Simulation summary

GdScS3 in Pnma, (100) surface, ending in 2 S over Gd, from the bulk band edges by HSE06 hybrid DFT -> ionization potential 6.41 eV
hexagonal chromium disilicide, (0001) facet, terminated by CrSi2 over CrSi2, from the bulk band edges by r2SCAN meta-GGA -> ionization potential 4.12 eV
C3H12Li2N6O7S in C2/c, (1 1 -1) facet, terminated by H3O over Li, from the bulk band edges by HSE06 hybrid DFT -> ionization potential 7.24 eV
KNdW2O8 (potassium neodymium double tungstate) in C2/m, (1 1 -1) facet, terminated by O over O, O and WO2, from the bulk band edges by r2SCAN meta-GGA (remark: 4f levels left out) -> ionization potential 7.08 eV
CuC2N3 (copper(I) dicyanamide) in Cmcm, (1 1 0) facet, terminated by N over 2 C, from the bulk band edges by r²SCAN+rVV10 -> ionization potential 5.80 eV
Ba3ZnNb2O9 (barium zinc niobium oxide) in P-3m1, (0001) facet, terminated by a half layer of Zn over BaO3, from the bulk band edges by HSE06 hybrid DFT -> ionization potential 5.30 eV
Ba3FeN3 in P63/m, (0001) facet, terminated by Ba3FeN3 over Ba3FeN3, from the bulk band edges by HSE06 hybrid DFT -> ionization potential 1.99 eV
6H hexagonal perovskite Ba3Cr2MoO9, (10-12) facet, terminated by a half layer of Ba over BaO2, from the bulk band edges by HSE06 hybrid DFT -> ionization potential 4.14 eV
BeCdSn2As4 in I-42m, (1 1 0) facet, terminated by a half layer of As over BeCdAs2, from the bulk band edges by HSE06 hybrid DFT -> ionization potential 5.25 eV
Ge7Si25 in P1, (110) surface, ending in Ge2Si6 over 8 Si, from the bulk band edges by HSE06 hybrid DFT -> ionization potential 5.13 eV
pentahydroborite (CaB2O(OH)6·2H2O), (1 0 0) facet, terminated by H over O, from the bulk band edges by HSE06 hybrid DFT -> ionization potential 7.79 eV
In3AlSb4 in I-42m, (0 0 1) facet, terminated by a half layer of In over 2 Sb, from the bulk band edges by HSE06 hybrid DFT -> ionization potential 4.67 eV
NiMnO2F2 in P2/c, (1 0 0) facet, terminated by a half layer of F over a half layer of Ni, a half layer of F and O, from the bulk band edges by r²SCAN+U -> ionization potential 8.34 eV
SrGa2S4 in Fddd, (011) surface, ending in S over 3 S, from the bulk band edges by HSE06 hybrid DFT -> ionization potential 7.20 eV
Bi6SnTe10 in R-3m, (0001) facet, terminated by Te over Bi, Te, Bi, Te, Te, Bi, Te and Sn, from the bulk band edges by r²SCAN+rVV10 -> ionization potential 5.10 eV
Na3CoO3 in P-1, (1 1 -2) facet, terminated by Na over O, from the bulk band edges by HSE06 hybrid DFT -> ionization potential 4.66 eV
BaMnFeF7 in P21/c, (1 0 -2) facet, terminated by F over F, F and F, from the bulk band edges by r²SCAN+U -> ionization potential 6.45 eV
Ba3Ta6Si4O26 in P-62m, (0001) surface, ending in 6 O over 3 Ta, from the bulk band edges by HSE06 hybrid DFT -> ionization potential 9.10 eV
pyrochlore Lu2Ru2O7, (1 0 0) facet, terminated by a half layer of Lu2Ru2 over O, from the bulk band edges by r2SCAN meta-GGA -> ionization potential 3.58 eV
BiF3 in Pnma, (001) surface, ending in 2 F over F, from the bulk band edges by HSE06 hybrid DFT -> ionization potential 8.19 eV
Na2Mg(CO3)2 in R-3, (01-15) facet, terminated by O over O and O, from the bulk band edges by HSE06 hybrid DFT -> ionization potential 7.35 eV
HgCdTe2 in R3m, (01-18) facet, terminated by HgCdTe2 over HgCdTe2, from the bulk band edges by r²SCAN+rVV10 -> ionization potential 5.19 eV
Ca2MgSb2 in Cmc21, (1 0 0) facet, terminated by Ca2MgSb2 over Ca2MgSb2, from the bulk band edges by r²SCAN+rVV10 -> ionization potential 4.07 eV
Cs2KCoF6 in Immm, (001) surface, ending in F over 2 Cs, from the bulk band edges by r²SCAN+U -> ionization potential 6.38 eV
Ba3Sb4 in Fdd2, (100) surface, ending in 2 Sb over 3 Ba, from the bulk band edges by r²SCAN+rVV10 -> ionization potential 3.74 eV
sphalerite (zinc monosulfide), (1 0 0) facet, terminated by a half layer of Zn over S, from the bulk band edges by r2SCAN meta-GGA -> ionization potential 5.81 eV [measured: ZnS (F-43m): ionisation energy 7.5 eV ((110) face, photoemission)]
LuBi3O6 in R-3, (21-34) surface, ending in O over O and Bi2O, from the bulk band edges by HSE06 hybrid DFT -> ionization potential 5.15 eV
CaMgSi2O6 (calcium magnesium disilicate) in C2/c, (1 1 0) facet, terminated by O over Ca, from the bulk band edges by r2SCAN meta-GGA -> ionization potential 7.59 eV
Sr4RhO6 in R-3c, (10-11) facet, terminated by O over 2 Sr, from the bulk band edges by HSE06 hybrid DFT -> ionization potential 3.36 eV
Sr3CaIrO6 in R-3c, (02-21) facet, terminated by O (out of SrCaO2) over O, Sr, Ir, Sr and O, from the bulk band edges by HSE06 hybrid DFT -> ionization potential 4.75 eV
Ca2(Se2O5)(SeO3) in P-1, (0 1 0) facet, terminated by O over O, Se and Se, from the bulk band edges by r2SCAN meta-GGA -> ionization potential 6.69 eV
Ag4SiO4 (silver orthosilicate) in P42/n, (1 0 0) facet, terminated by Ag (out of AgO) over O (out of AgO), Ag, O, Si, O, Ag, AgO, AgO and Ag, from the bulk band edges by r2SCAN meta-GGA -> ionization potential 5.31 eV